Within AM05, the (001) surface of FeGa3 (P42/mnm) (16.4 Å film) (remark: doubtful) is found to have a calculated electronic band gap of 0.0 eV.
A 2D form of Mo2ReS5Se (Cm) (2-layer) was studied in PBE+D3(BJ), where its calculated electronic band gap equals 0.0 eV.
The (010) face of MgSn$_2$O$_3$ (P2$_1$/m, #11) (6.0 Å thick film) was studied in HSE06@PBE, where its calculated electronic band gap equals 2.4 eV.
Within LDA, a sheet of InAl2P3 (P3m1) (1 layer) is found to have a calculated electronic band gap of 0.0 eV.
Within revPBE, the (010) face of Ga$_2$AlN$_3$ (Imm2, #44) (9.5 Å thick film) is found to have a calculated electronic band gap of 2.0 eV. When Ga2AlN3 (alloy, P63mc) is measured, the band gap is 4.09 eV (film, photoluminescence peak).
Within GGA-PBE, CaCo2Ge2 (I4/mmm) is found to have a calculated electronic band gap of 0.0 eV.
A two-dimensional crystal of NbMoS$_4$ (Cm, #8) (1 layer thick) was studied in LDA, where its calculated electronic band gap equals 0.0 eV.
Within GGA-PBE, the (001) face of ordered Hf$_{0.5}$Ti$_{0.5}$O$_2$ (P2/c, #13) (5.0 Å thick film) is found to have a calculated electronic band gap of 2.9 eV. In experiments on Hf0.5Ti0.5O2 (orthorhombic, Pbcn), the optical gap is 3.42 eV (film, annealed, indirect allowed transition, XPS Hf:Ti 0.38:0.62, optical absorption).
Within GGA-PBEsol, Be$_3$Zn$_3$Se$_3$Te$_2$S (P31m, #157) is found to have a calculated electronic band gap of 1.9 eV.
Within GGA-PBE, Li$_3$Au$_2$F$_5$ (Immm, #71) is found to have a calculated electronic band gap of 0.0 eV.
ordered Sc$_{0.5}$Al$_{0.5}$N (P4/mmm, #123) was studied in HSE, where its calculated electronic band gap equals 1.8 eV.
ordered Sr$_2$Hf$_{0.5}$Zr$_{0.5}$SnO$_6$ (I4/m, #87) was studied in PBE0@PBE, where its calculated electronic band gap equals 6.0 eV.
Within revTPSS, the (010) face of CaC$_2$-II (8.2 Å thick film) is found to have a calculated electronic band gap of 2.3 eV.
A two-dimensional crystal of ordered Hf$_{0.8}$Zr$_{0.2}$Se$_2$ (C2/m, #12) (1 layer thick) was studied in LDA, where its calculated electronic band gap equals 0.6 eV.
Within HSE06@PBE, a two-dimensional crystal of BN (Fmm2, #42) (N = 5 layers) is found to have a calculated electronic band gap of 5.7 eV. In the lab, BN (hexagonal, trilayer, P63/mmc) shows a band gap of 6.2 eV (few layers, doped, 3 layers, 4.7 K, scanning tunnelling spectroscopy).
ordered Si$_{0.875}$Ge$_{0.125}$ (P$\bar{4}$3m, #215) was studied in HSE, where its calculated electronic band gap equals 0.9 eV.
A (10-11) film of Ti2O (about 11 Å thick, with Co for the outermost Ti) was studied in HSE, where its calculated electronic band gap equals 0.0 eV.
YSc$_2$AlN$_4$ (P2/m, #10) was studied in LAK, where its calculated electronic band gap equals 0.9 eV.
The (100) face of Co$_2$NiCu (I4/mmm, #139) (5.1 Å thick film) was studied in GGA-PBE, where its calculated electronic band gap equals 0.0 eV.
The (100) surface of In3P2As (I-4m2) (6.4 Å film) was studied in PBEsol+D3, where its calculated electronic band gap equals 0.6 eV.
A two-dimensional crystal of ZnAl$_2$S$_4$ (R3m, #160) (1 layer thick) was studied in revPBE+D3(BJ), where its calculated electronic band gap equals 0.0 eV. Experiment gives bulk ZnAl2S4 (spinel, Fd-3m) a band gap of 3.42 eV.
Within LDA, the (11$\bar{2}$0) face of ordered MgS$_{0.5}$Te$_{0.5}$ (P3m1, #156) (8.6 Å thick film) is found to have a calculated electronic band gap of 2.6 eV.
Within GGA-PBE, the (001) face of ordered Sn$_{0.25}$Si$_{0.25}$Ge$_{0.5}$ (C2/m, #12) (21.3-Å-thick slab passivated with hydrogen) is found to have a calculated electronic band gap of 0.2 eV.
Within HSE06@PBE, a two-dimensional crystal of ordered GeS$_{0.5}$Se$_{0.5}$ (Pmc2$_1$, #26) (N = 4 layers) is found to have a calculated electronic band gap of 1.5 eV. Experiment gives bulk GeS0.5Se0.5 (alloy, Pnma) a band gap of 1.28 eV (optical absorption).